GGA-PBEsol gives L12 TiCo3 (Pm-3m) a mean magnitude of the group velocity on the Fermi surface of 2.306 10⁵ m/s, a maximum spin magnetic moment on a single atom of 0.911 μ_B, a modulus of rigidity (Hill average) of 95.53 GPa, a Young's modulus (Voigt–Reuss–Hill average) of 246.3 GPa, a stiffness matrix element C11 of 269.6 GPa and a stiffness matrix element C12 of 157.0 GPa.

GGA-PBE gives TiCoAgAl (P4mm) (-2.4% biaxial strain in the (001) plane) (remark: doubtful) a mean magnitude of the group velocity on the Fermi surface of 2.421 10⁵ m/s.

r²SCAN predicts that the niobium aluminum nitride NbAlN2 (P-3m1) (-1.2% isotropic strain within the (0001) plane) (remark: doubtful) has a mean magnitude of the group velocity on the Fermi surface of 4.657 10⁵ m/s.

revTPSS predicts that Pb2CGe (P3m1) (remark: doubtful) has a mean magnitude of the group velocity on the Fermi surface of 4.264 10⁵ m/s.

GGA-PBEsol gives beta-PdCu (under 12 GPa) a mean magnitude of the group velocity on the Fermi surface of 3.772 10⁵ m/s, a polarization-averaged intraband plasma energy of 6.233 eV and a bulk resistivity × MFP, directional mean of 8.104 10⁻¹⁶ Ω m².

r²SCAN predicts that CaGeP2 (P3m1) has a mean magnitude of the group velocity on the Fermi surface of 1.913 10⁵ m/s.

GGA-PBE gives intermetallic LaY (P-6m2) (+3.6% isotropic strain within the (0001) plane) a mean magnitude of the group velocity on the Fermi surface of 2.742 10⁵ m/s and an average in-plane stress (σxx + σyy)/2 (tensile > 0) of 2.124 GPa.

r²SCAN predicts that B2 CuZr (+1% isotropic strain within the (111) plane) has a mean magnitude of the group velocity on the Fermi surface of 2.893 10⁵ m/s.

GGA-PBEsol predicts that the cadmium antimonide CdSb (P4/mmm) (fixed InSb cell) (remark: doubtful) has a mean magnitude of the group velocity on the Fermi surface of 9.827 10⁵ m/s.

PW91 gives AuIn (Cmmm) (at 6 GPa) (remark: doubtful) a mean magnitude of the group velocity on the Fermi surface of 13.27 10⁵ m/s.

GGA-PBE gives intermetallic Cu2InSn (P4/mmm) a mean magnitude of the group velocity on the Fermi surface of 10.31 10⁵ m/s.

GGA-PBEsol predicts that hcp Ni (P63/mmc) (remark: doubtful) has a mean magnitude of the group velocity on the Fermi surface of 2.006 10⁵ m/s.

vdW-DF-cx gives intermetallic TlPb2 (P6/mmm) (remark: doubtful) a mean magnitude of the group velocity on the Fermi surface of 10.06 10⁵ m/s.

GGA-PBEsol predicts that intermetallic CaAl2 (I4/mmm) (fixed CaCd2 cell) has a mean magnitude of the group velocity on the Fermi surface of 8.429 10⁵ m/s.

rSCAN gives the cesium cerium oxide CsCeO2 (P4/mmm) a mean magnitude of the group velocity on the Fermi surface of 1.313 10⁵ m/s and a maximum spin magnetic moment on a single atom of 0.515 μ_B.

GGA-PBEsol gives intermetallic BiIn (P4/mmm) (remark: doubtful) a mean magnitude of the group velocity on the Fermi surface of 9.802 10⁵ m/s.

BLYP predicts that hcp Sn (P63/mmc) (remark: doubtful) has a mean magnitude of the group velocity on the Fermi surface of 9.837 10⁵ m/s.

WC predicts that intermetallic HgZn2Sn (F-43m) (under 4 GPa) has a mean magnitude of the group velocity on the Fermi surface of 11.77 10⁵ m/s.

r²SCAN gives hcp Mg (P63/mmc) (under 1.5 GPa) a mean magnitude of the group velocity on the Fermi surface of 10.09 10⁵ m/s and a Tm of 1133 K. Experiment gives Mg (hcp, P63/mmc) at ambient pressure a melting point of 651 °C (freezing point).

WC gives L11 NiCu (R-3m) a mean magnitude of the group velocity on the Fermi surface of 3.532 10⁵ m/s and a maximum spin magnetic moment on a single atom of 0.000 μ_B.

GGA-PBEsol gives the gold gallium selenide AuGaSe2 (P3m1) (remark: doubtful) a mean magnitude of the group velocity on the Fermi surface of 2.902 10⁵ m/s.

GGA-PBEsol gives FeCo2Si (Fm-3m) a mean magnitude of the group velocity on the Fermi surface of 2.668 10⁵ m/s and a maximum spin magnetic moment on a single atom of 2.667 μ_B. Experiment gives it an ordered moment of 2.6 μB (L2_1 full Heusler, for Fe, 300 K, XMCD at L2).

GGA-PBEsol predicts that intermetallic Pt3Au (Pm-3m) (remark: doubtful) has a mean magnitude of the group velocity on the Fermi surface of 3.662 10⁵ m/s.

GGA-PBEsol predicts that Mn2SeTe (P-6m2) has a mean magnitude of the group velocity on the Fermi surface of 3.348 10⁵ m/s and a maximum spin magnetic moment on a single atom of 3.768 μ_B.

GGA-PBE gives intermetallic Ni3Pd (Cmmm) a mean magnitude of the group velocity on the Fermi surface of 2.853 10⁵ m/s, a spin polarization near the Fermi level of -67.48 % and a maximum spin magnetic moment on a single atom of 0.686 μ_B.

GGA-PBE gives B2 AuZn (Pm-3m) (remark: doubtful) a mean magnitude of the group velocity on the Fermi surface of 15.88 10⁵ m/s.

AM05 gives the copper thallium oxide CuTlO2 (R-3m) a mean magnitude of the group velocity on the Fermi surface of 1.828 10⁵ m/s.

TPSS gives intermetallic AgAu2 (Immm) (-4.5% isotropic strain within the (001) plane) (remark: doubtful) a mean magnitude of the group velocity on the Fermi surface of 11.89 10⁵ m/s.

GGA-PBE predicts that ScBN2 (P4/mmm) has a mean magnitude of the group velocity on the Fermi surface of 4.546 10⁵ m/s, a modulus of rigidity (Hill average) of 124.1 GPa, a Young's modulus (Voigt–Reuss–Hill average) of 308.6 GPa, a stiffness matrix element C11 of 434.3 GPa, a stiffness matrix element C12 of 39.59 GPa and a stiffness matrix element C13 of 132.0 GPa.

r²SCAN predicts that ZnSiSb2 (P4/mmm) (remark: doubtful) has a mean magnitude of the group velocity on the Fermi surface of 11.08 10⁵ m/s.

GGA-PBE gives intermetallic LuTl3 (Pm-3m) a mean magnitude of the group velocity on the Fermi surface of 6.828 10⁵ m/s, a modulus of rigidity (Hill average) of 12.45 GPa, a Young's modulus (Voigt–Reuss–Hill average) of 34.18 GPa, a stiffness matrix element C11 of 55.46 GPa, a stiffness matrix element C12 of 39.43 GPa and a stiffness matrix element C44 of 16.73 GPa.

SCAN gives InSbPAs (Pmm2) (remark: doubtful) a mean magnitude of the group velocity on the Fermi surface of 9.906 10⁵ m/s.